CaLaGdCu6 (P6/mmm, hexagonal) was studied in PBEsol+U, where its net spin moment equals 0.84 Bohr magnetons per atom. Mn3Co4Pt3 (P3m1, trigonal) was studied in PBEsol+DMFT, where its largest paramagnetic-state d-shell local moment at long times equals 1.348 Bohr magnetons, its largest unscreened (instantaneous) d-shell local moment equals 2.381 Bohr magnetons and its ratio of the quasiparticle effective mass to the band mass equals 2.442. Within PBEsol, wurtzite HgSe is found to have a mean atomic volume of 29.0 Å³ per atom. In the lab, HgSe (F-43m) shows a volume of 28.15 Å³/atom (diffraction). Within r2SCAN, Ag2HgSnSe4 (Pmn21, orthorhombic) (+3% [010] uniaxial strain, lateral dimensions fixed) is found to have a total energy per atom referenced to zero strain of 4.798 meV/atom and a tension-positive uniaxial stress of 1.843 GPa. ordered Mg0.2Cd0.4Hg0.4S (R3m, rhombohedral) (under 6 GPa) was studied in r2SCAN, where its directionally averaged hole effective mass (harmonic mean) equals 0.316 m0. Within PBEsol, W2MoCo (R-3m, rhombohedral) (remark: without LO-TO splitting) is found to have a top zone-centre optical mode of 244 cm⁻¹. MnPt2Al (Cmmm, orthorhombic) (+1% equibiaxial strain in (010)) was studied in PBEsol+DMFT (remark: not the ground state), where its largest paramagnetic-state d-shell local moment at long times equals 3.757 Bohr magnetons and its largest unscreened (instantaneous) d-shell local moment equals 3.876 Bohr magnetons. KGaSiS4 (I-4) (I-4 order with 33% unlike pairs) was studied in HSE06, where its energy measured from that of the I-4 ordering with an unlike-pair fraction of 100% equals 59.19 meV/atom.